orthorhombic intermetallic MgAgAl (space group Cmcm), (112)-oriented surface | r²SCAN | specific surface energy 1.00 J m⁻²
cubic Sr$_3$MgO (strontium magnesium oxide) (space group Pm$\bar{3}$m) | r2SCAN+rVV10 (remark: the magnetic order is undecided) | maximum magnetic moment on an individual atom 0.08 Bohr magnetons | volume magnetization μ$_{0M}$ 0.03 T | magnitude of the spin polarisation of the Fermi-level density of states 14 %
orthorhombic CaMnSiS$_4$ (space group Cmcm) | r²SCAN | K$_0$ 57 GPa
tetragonal CuBe$_{18}$BSe$_{20}$ (space group P$\bar{4}$2m), temperature: 300 | r²SCAN | highest principal lattice thermal conductivity (LTC) at 300 K from an r2SCAN phonon BTE calculation 43.66 W/m-K | average lattice thermal conductivity κ$_L$ at 300 K without isotope scattering (Boltzmann transport equation, r2SCAN) 51.10 W/m-K | Γ$_{4ph}$/Γ$_{total}$ of heat-carrying phonons at 300 K (r2SCAN, BTE) 5.0 % | r2SCAN BTE mean free path Λ$_{50}$ at 50% thermal conductivity accumulation at 300 K 210.9 nm | lattice contribution to the thermal conductivity along a at 300 K (Boltzmann transport, r2SCAN functional) 43.66 W/m-K | r2SCAN lattice thermal conductivity κ$_L$ in the b direction at 300 K from the phonon Boltzmann equation 43.66 W/m-K
SrC2 (space group Cmce) | r²SCAN | atomic volume 19.1 Å³ per atom; vs expt.: SrC2 (I4/mmm): volume 19.09 Å³/atom (diffraction)
Cu3O (space group P42/nnm), temperature: 600, bands: hse06, doping: 21 | Boltzmann transport at a constant relaxation time (r2SCAN's bands fitted to HSE06's, with spin-orbit coupling) | Seebeck coefficient at 600 K and a hole concentration of 10²¹ cm⁻³ in the constant relaxation time approximation 73 uV/K | hole conductivity effective mass at p = 10²¹ cm⁻³ and 600 K 1.62 m₀ | complexity factor N$_v$*K* for p-type doping of 10²¹ carriers/cm³ at 600 K 0.7 | power factor S²σ at optimal hole doping at 600 K for a relaxation time of 10 fs 8.2 μW/(cm K²) | peak thermoelectric power factor (PF) for holes along the most favourable axis at 600 K with a constant relaxation time of 10 fs 10.1 μW/(cm K²) | best-to-worst-axis S²σ ratio at 600 K, at the hole concentration that maximizes the best-axis S²σ 2.4
1T-GeTe2 (space group P-3m1) | r2SCAN+D4 | K$_0$ 27 GPa
Be2Nb2O7 (space group P-1) | r²SCAN | volumetric mass density 4.56 g/cm3 | signed distance to the hull of all other phases (positive above) 34 meV/atom | cohesive energy (E$_{coh}$) 6.56 eV/atom